Crystal  Symmetry  System  Method  Result  measured
CuAu-ordered InGaP2  -  +1.5% equibiaxial strain in (001)  GGA-PBEsol  a-axis length 4.046 angstrom; c-axis length 5.599 angstrom; ρ_calc 4.466 g/cc; ⟨dNN⟩ 2.428 angstrom; shortest Ga–neighbor distance in the first coordination shell 2.395 angstrom; maximum first-shell bond length around gallium 2.395 angstrom  -
zinc monoselenide (ZnSe)  -  1 GPa  GGA-PBEsol  a-axis length 5.611 angstrom; ρ_calc 5.428 g/cc; ⟨dNN⟩ 2.430 angstrom; shortest Zn–neighbor distance in the first coordination shell 2.430 angstrom; maximum first-shell bond length around zinc 2.430 angstrom; volume change -1.442 %  ZnSe (cF8, F-43m) at ambient pressure: a = 5.66 Å; ZnSe (cubic, F-43m) at ambient pressure: density 5.26 g/cm³
S1 Te1 Zn2  P-4m2  -  GGA-PBEsol  a-axis length 4.051 angstrom; c-axis length 5.688 angstrom; ρ_calc 5.166 g/cc; ⟨dNN⟩ 2.427 angstrom; shortest Te–neighbor distance in the first coordination shell 2.586 angstrom; maximum first-shell bond length around tellurium 2.586 angstrom  -
defect chalcopyrite CdGa2Te4  I-4  -  GGA-PBEsol  a-axis length 6.103 angstrom; c-axis length 11.79 angstrom; ρ_calc 5.763 g/cc; ⟨dNN⟩ 2.659 angstrom  a = 6.093, c = 11.81 Å (defect chalcopyrite, 298 K), density 5.77 g/cm³ (defect chalcopyrite)
3R-copper aluminum dioxide  -  -2% equibiaxial strain in (0001)  GGA-PBEsol  a-axis length 2.794 angstrom; c-axis length 17.04 angstrom; ρ_calc 5.301 g/cc; ⟨dNN⟩ 1.866 angstrom; shortest Al–neighbor distance in the first coordination shell 1.888 angstrom; maximum first-shell bond length around aluminum 1.888 angstrom  unstrained CuAlO2 (delafossite, R-3m): a = 2.852, c = 16.83 Å (powder X-ray diffraction); unstrained CuAlO2 (rhombohedral, R-3m): density 5.104 g/cm³ (X-ray)
beta-brass (CuZn)  -  4 GPa  GGA-PBEsol  a-axis length 2.883 angstrom; ρ_calc 8.932 g/cc; ⟨dNN⟩ 2.497 angstrom; shortest Zn–neighbor distance in the first coordination shell 2.497 angstrom; maximum first-shell bond length around zinc 2.497 angstrom; volume change -2.683 %  CuZn (zhanghengite, Pm-3m) at ambient pressure: density 8.32 g/cm³ (calculated from X-ray cell); CuZn (β' (β-brass), CsCl type, Pm-3m) at ambient pressure: a = 2.95 Å (298 K)
half-Heusler YNiSb  -  4.5 GPa  GGA-PBEsol  a-axis length 6.187 angstrom; ρ_calc 7.556 g/cc; ⟨dNN⟩ 2.679 angstrom; shortest Y–neighbor distance in the first coordination shell 2.679 angstrom; maximum first-shell bond length around yttrium 2.679 angstrom; volume change -3.965 %  YNiSb (F-43m) at ambient pressure: a = 6.312 Å (diffraction)
zinc-blende InP  F-43m  at 2 GPa  GGA-PBEsol  a-axis length 5.820 angstrom; ρ_calc 4.913 g/cc; ⟨dNN⟩ 2.520 angstrom; shortest P–neighbor distance in the first coordination shell 2.520 angstrom; maximum first-shell bond length around phosphorus 2.520 angstrom; volume change -2.737 %  InP (F-43m) at ambient pressure: a = 5.88 Å (diffraction); InP (cubic, F-43m) at ambient pressure: density 4.81 g/cm³ (300 K)
β-zirconium chloronitride  -  6 GPa  PBE+D3(BJ)  a-axis length 3.555 angstrom; c-axis length 25.92 angstrom; ρ_calc 4.941 g/cc; ⟨dNN⟩ 2.304 angstrom; shortest Cl–neighbor distance in the first coordination shell 2.708 angstrom; maximum first-shell bond length around chlorine 3.025 angstrom  ZrNCl (R-3m) at ambient pressure: a = 3.605, c = 27.672 Å (single crystal, single-crystal X-ray diffraction)
calcite calcium carbonate  -  +0.8% equibiaxial strain in (0001)  GGA-PBEsol  a-axis length 5.047 angstrom; c-axis length 16.67 angstrom; ρ_calc 2.712 g/cc; ⟨dNN⟩ 1.508 angstrom; shortest O–neighbor distance in the first coordination shell 1.295 angstrom; maximum first-shell bond length around oxygen 1.295 angstrom  unstrained CaCO3 (R-3c): a = 4.992, c = 17.088 Å (298 K, diffraction); unstrained CaCO3 (calcite, R-3c): density 2.713 g/cm³ (X-ray diffraction)
cubic boron monoarsenide  -  -  GGA-PBEsol  a-axis length 4.774 angstrom; ρ_calc 5.232 g/cc; ⟨dNN⟩ 2.067 angstrom; shortest As–neighbor distance in the first coordination shell 2.067 angstrom; maximum first-shell bond length around arsenic 2.067 angstrom  a = 4.777 Å, density 5.22 g/cm³ (zincblende, 300 K)
AlB2-type titanium diboride  P6/mmm  -  GGA-PBEsol  a-axis length 3.018 angstrom; c-axis length 3.186 angstrom; ρ_calc 4.592 g/cc; ⟨dNN⟩ 1.948 angstrom; average bond length from Ti to its 12 closest atoms 2.361 angstrom  a = 3.028, c = 3.228 Å, density 4.5 g/cm³ (whisker)
marcasite-type iron diselenide  -  -  GGA-PBEsol  a-axis length 4.726 angstrom; unit cell dimension b 5.694 angstrom; c-axis length 3.549 angstrom; ρ_calc 7.435 g/cc; ⟨dNN⟩ 2.330 angstrom; average bond length from Se to its 4 closest atoms 2.395 angstrom  a = 4.8, b = 5.782, c = 3.583 Å (diffraction, on the paper's own axes), density 7.21 g/cm³ (ferroselite)
B2 IrAl  Pm-3m  5 GPa  GGA-PBEsol  a-axis length 2.971 angstrom; ρ_calc 13.87 g/cc; ⟨dNN⟩ 2.573 angstrom; shortest Ir–neighbor distance in the first coordination shell 2.573 angstrom; maximum first-shell bond length around iridium 2.573 angstrom; volume change -1.902 %  IrAl (B2, Pm-3m) at ambient pressure: a = 2.987 Å (Ir-rich, nominal 49 at.% Al, powder metallurgy alloy, XRD); IrAl (Pm-3m) at ambient pressure: density 13.709 g/cm³ (X-ray)
elemental rubidium (Rb)  Im-3m  4 GPa  GGA-PBEsol  a-axis length 4.658 angstrom; ρ_calc 2.808 g/cc; ⟨dNN⟩ 4.034 angstrom; shortest Rb–neighbor distance in the first coordination shell 4.034 angstrom; maximum first-shell bond length around rubidium 4.034 angstrom; volume change -41.50 %  Rb (bc cubic, Im-3m) at ambient pressure: density 1.53 g/cm³ (293 K); Rb (bcc, Im-3m) at ambient pressure: a = 5.7 Å
rock salt sodium bromide  -  -  r²SCAN  a-axis length 5.932 angstrom; ρ_calc 3.274 g/cc; ⟨dNN⟩ 2.966 angstrom; shortest Na–neighbor distance in the first coordination shell 2.966 angstrom; maximum first-shell bond length around sodium 2.966 angstrom  a = 5.94 Å (NaCl structure, x-ray diffraction), density 3.205 g/cm³ (cubic, 290.65 K)
2H-LiNbS2  -  12 GPa  GGA-PBEsol  a-axis length 3.234 angstrom; c-axis length 12.17 angstrom; ρ_calc 4.942 g/cc; ⟨dNN⟩ 2.395 angstrom; shortest Nb–neighbor distance in the first coordination shell 2.435 angstrom; maximum first-shell bond length around niobium 2.435 angstrom  LiNbS2 (P63/mmc) at ambient pressure: a = 3.331, c = 12.9 Å (diffraction)
Al3 As2 P1  P3m1  -  GGA-PBEsol  a-axis length 3.970 angstrom; c-axis length 9.725 angstrom; ρ_calc 3.275 g/cc; ⟨dNN⟩ 2.414 angstrom; shortest Al–neighbor distance in the first coordination shell 2.374 angstrom; maximum first-shell bond length around aluminum 2.460 angstrom  -
hexagonal close-packed titanium  -  -0.8% equibiaxial strain in (0001)  GGA-PBEsol  a-axis length 2.879 angstrom; c-axis length 4.619 angstrom; ρ_calc 4.794 g/cc; ⟨dNN⟩ 2.846 angstrom; shortest Ti–neighbor distance in the first coordination shell 2.846 angstrom; maximum first-shell bond length around titanium 2.879 angstrom  unstrained Ti (hcp, P63/mmc): a = 2.95, c = 4.68 Å (298 K); unstrained Ti (hex, P63/mmc): density 4.51 g/cm³
caesium peroxide (CsO)  Immm  +1.2% equibiaxial strain in (001)  r²SCAN  a-axis length 4.383 angstrom; unit cell dimension b 6.538 angstrom; c-axis length 7.514 angstrom; ρ_calc 4.594 g/cc; ⟨dNN⟩ 2.238 angstrom; shortest O–neighbor distance in the first coordination shell 1.512 angstrom  CsO (Immm): a = 4.322 Å (experimental cell quoted beside DFT, on the paper's own axes); unstrained CsO (orthorhombic, Immm): density 4.7 g/cm³
osmium monosilicide (OsSi)  Pm-3m  -  GGA-PBEsol  a-axis length 2.938 angstrom; ρ_calc 14.29 g/cc; ⟨dNN⟩ 2.545 angstrom; average bond length from Os to its 8 closest atoms 2.545 angstrom  a = 2.963 Å (CsCl type), density 13.98 g/cm³ (CsCl type)
O3-lithium cobalt dioxide  -  -3% equibiaxial strain in (10-10)  GGA-PBEsol  a-axis length 2.828 angstrom; c-axis length 13.40 angstrom; ρ_calc 5.378 g/cc; ⟨dNN⟩ 1.920 angstrom; shortest Co–neighbor distance in the first coordination shell 1.888 angstrom; maximum first-shell bond length around cobalt 1.911 angstrom  unstrained LiCoO2 (R-3m): density 5010 kg/m³ (298 K); unstrained LiCoO2 (layered rhombohedral, R-3m): a = 2.816, c = 14.053 Å (hexagonal setting, powder XRD)
Föppl-structure dilithium peroxide  -  -  GGA-PBEsol  a-axis length 3.125 angstrom; c-axis length 7.558 angstrom; ρ_calc 2.383 g/cc; ⟨dNN⟩ 1.787 angstrom  a = 3.183, c = 7.726 Å (diffraction), density 2.36 g/cm³ (given as specific gravity)
beta-lithium aluminide  -  15 GPa  GGA-PBEsol  a-axis length 5.906 angstrom; ρ_calc 2.187 g/cc; ⟨dNN⟩ 2.557 angstrom; shortest Al–neighbor distance in the first coordination shell 2.557 angstrom; maximum first-shell bond length around aluminum 2.557 angstrom; volume change -18.38 %  LiAl (δ, cubic, Fd-3m) at ambient pressure: density 1.725 g/cm³; LiAl (δ, cubic, Fd-3m) at ambient pressure: a = 6.37 Å